Calculated properties

Compound & Symmetry & System & experiment & Theory & V/N [Å^3/atom] \\
\hline
Mn2Zn3Al3 & Pmmm & - & - & r²SCAN & 13.9 \\
C10H10Cl2HgN6O2 & P-1 & 6 GPa & C10H10Cl2HgN6O2 (P-1) at ambient pressure: volume 11.54 Å³/atom (298 K, diffraction) & PET-OMAD-S+D3(BJ) (machine-learned potential) & 8.6 \\
BiInSe2Te & R-3m & - & - & rev-vdW-DF2 & 29.1 \\
SrIrNi & Imma & ε_[100] = +0.8%, uniaxial & - & PET-OMat-S (machine-learned potential) & 18.3 \\
PtBiS & P213 & - & - & r²SCAN & 21.4 \\
PtCo3Ag3Cu & P-4m2 & - & - & PBEsol & 13.5 \\
CaNiO2 & P4/mmm & - & - & SevenNet-0 (machine-learned potential) & 12.3 \\
H-phase Ti2AlC & - & under biaxial strain of +4.5% in the (10-10) plane & - & PBEsol & 14.6 \\